Calculated properties

wurtzite InP (P6_3mc, no. 186), substitutional arsenic impurity at the phosphorus site, 1 in 18
functional: DD-PBE0
theoretical largest eigenvalue gap in the neighborhood of the Fermi level: 1.157 eV
theoretical HOMO-LUMO gap: 1.157 eV
measured: InP (P63mc): band gap 1.42 eV (nanostructure, 300 K, photoluminescence)

Cs2ZrSe3 (cesium zirconium selenide) (Cmcm, no. 63)
functional: HSE06
theoretical largest eigenvalue gap in the neighborhood of the Fermi level: 2.225 eV
theoretical HOMO-LUMO gap: 2.225 eV

KLuW2O8 (C2/c), Hf substituting for Lu, 1 in 4
functional: r²SCAN
theoretical largest eigenvalue gap in the neighborhood of the Fermi level: 3.454 eV
theoretical HOMO-LUMO gap: 0.000 eV

calcium titanate-type MgAl2O4, substitutional zirconium impurity at the magnesium site, 1 in 6
functional: HSE06
theoretical largest eigenvalue gap in the neighborhood of the Fermi level: 5.965 eV
theoretical HOMO-LUMO gap: 0.613 eV
net magnetic moment of the simulation cell (spin only): 0.000 μ_B
largest atomic spin magnetic moment: 0.033 μ_B

Co2TiO4 (Imma), Ta substituting for Ti, 1 in 4
functional: HSE06
remark: not the ground state; doubtful
theoretical largest eigenvalue gap in the neighborhood of the Fermi level: 1.440 eV
theoretical HOMO-LUMO gap: 0.473 eV
net magnetic moment of the simulation cell (spin only): 23 μ_B
largest atomic spin magnetic moment: 2.706 μ_B

Sr2InSbO6 (C2/m, no. 12)
functional: DD-PBE0
theoretical largest eigenvalue gap in the neighborhood of the Fermi level: 4.273 eV
theoretical HOMO-LUMO gap: 4.273 eV
measured: Sr2InSbO6 (P21/c): band gap 4.2 eV (powder, diffuse reflectance)

CdGa5Al5O16 (cadmium gallium aluminum oxide) (Cm, no. 8)
functional: PBEsol+D3(BJ)
theoretical largest eigenvalue gap in the neighborhood of the Fermi level: 2.552 eV
theoretical HOMO-LUMO gap: 2.552 eV

CdHgZn2Se4 (cadmium mercury zinc selenide) (P-42m, no. 111), neutral vacant mercury site, 32-atom cell
functional: HSE06
theoretical largest eigenvalue gap in the neighborhood of the Fermi level: 1.520 eV
theoretical HOMO-LUMO gap: 0.000 eV

InAl7P8 (Cm)
functional: r²SCAN
theoretical largest eigenvalue gap in the neighborhood of the Fermi level: 1.310 eV
theoretical HOMO-LUMO gap: 1.310 eV

Mg2GeO4 (I41/amd), Ti substituting for Mg, 1 in 8
functional: HSE06
remark: doubtful: the moment doesn't fit the electron count, so bands are partly filled on this k-mesh
theoretical largest eigenvalue gap in the neighborhood of the Fermi level: 3.938 eV
theoretical HOMO-LUMO gap: 0.000 eV
net magnetic moment of the simulation cell (spin only): 1.75 μ_B
largest atomic spin magnetic moment: 1.415 μ_B
measured: Mg2GeO4 (spinel, Fd-3m): optical gap 5.1 eV (film, spectroscopic ellipsometry)

Ag3SbF12 (P-1), O substituting for F (site 2 of 6), 1 in 24
functional: r2SCAN+rVV10
theoretical largest eigenvalue gap in the neighborhood of the Fermi level: 0.395 eV
theoretical HOMO-LUMO gap: 0.395 eV

TaVO5 (tantalum vanadium oxide) (P4/n, no. 85)
functional: r²SCAN
theoretical largest eigenvalue gap in the neighborhood of the Fermi level: 2.234 eV
theoretical HOMO-LUMO gap: 2.234 eV